Computed values

Sr2HfZrO6 in P21/c, +1.6% (001) biaxial strain
functional: r²SCAN
unit-cell edge length a: 8.319 Å
cell length b: 5.873 Å
c-axis length: 5.741 Å
crystal density: 6.405 g/cm^3
⟨d_NN⟩: 2.185 Å
shortest bond length from Zr to its first coordination sphere: 2.096 Å

Co2Ge (dicobalt germanide) in Pnma
functional: GGA-PBE
unit-cell edge length a: 5.038 Å
cell length b: 3.836 Å
c-axis length: 7.214 Å
crystal density: 9.078 g/cm^3
⟨d_NN⟩: 2.374 Å
observed: a = 5.02, b = 3.82, c = 7.26 Å (orthorhombic Co2Si-type, XRD, on the paper's own axes); Co2Ge (hexagonal, P63/mmc): density = 8.91 g/cm³

Pd8In3Bi in P-6m2
functional: GGA-PBEsol
density of states within about 0.4 eV of the Fermi energy: 0.454 states/eV per atom

LaPt2GeGa in Pmm2
functional: GGA-PBEsol
crystal density: 11.71 g/cm^3
⟨d_NN⟩: 2.654 Å
unit-cell edge length a: 4.333 Å
cell length b: 4.343 Å
c-axis length: 10.12 Å
Ga-site bond distance averaged over the first neighbor shell: 2.527 Å